Calculated properties

Experimentally, WK3O3F3 (monoclinic, Cm) has a band gap of 4.3 eV (298 K). According to r2SCAN0, WK₃O₃F₃ in R3, no. 146 has a theoretical largest gap near EF of 7.261 eV and a theoretical E_gap (HOMO-LUMO) of 7.261 eV.
At the r2SCANh level, substitutional Br on the Cl site (Br_Cl) in AcSCl in F4̄3m, no. 216 (1/16 substitution) shows a theoretical largest gap near EF of 4.625 eV and a theoretical E_gap (HOMO-LUMO) of 4.625 eV.
According to BLYP, a neutral Na interstitial in KNaTeBr6 in P312 (27-atom cell) has a theoretical largest gap near EF of 2.263 eV and a theoretical E_gap (HOMO-LUMO) of 0.000 eV.
Experiment gives undoped InSe (rhombohedral, R3m) a band gap of 1.32 eV (indirect). At the HSE06 level, Au substituting for In (site 2 of 2) in γ-InSe in R3m (12.5% Au) (remark: doubtful) shows a theoretical largest gap near EF of 0.485 eV.
Experiment gives undoped Al2O3 (R-3c) a band gap of 8.8 eV. According to HSE06, substitutional As on the O site (As_O) (site 1 of 2) in Rh2O3(II)-type aluminum(III) oxide (1/24 substitution) has a theoretical largest gap near EF of 2.132 eV, a theoretical E_gap (HOMO-LUMO) of 1.757 eV, a total spin moment per cell of 1 μ_B and a highest spin magnetic moment among all atomic sites of 0.321 μ_B.
At the r2SCAN level, a sheet of HfSeHBr shows a theoretical largest gap near EF of 2.522 eV and a theoretical E_gap (HOMO-LUMO) of 2.522 eV.
At the HSE06 level, substitutional Ge on the Sb site (Ge_Sb) in Cu₃Y₃Sb₄ in I4̄3d, no. 220 (1/16 substitution) shows a theoretical largest gap near EF of 0.439 eV and a theoretical E_gap (HOMO-LUMO) of 0.000 eV.
At the M06 level, GaInSeTe in R3m, no. 160 shows a theoretical largest gap near EF of 0.916 eV and a theoretical E_gap (HOMO-LUMO) of 0.916 eV.